LiYb2InGe2 (Pnma): theory against experiment

### Volume
| source | value | notes |
|---|---|---|
| experiment | 22.01 Å³/atom | 200 K, diffraction |
| r2SCAN meta-GGA | 21.56 Å³/atom | calculated |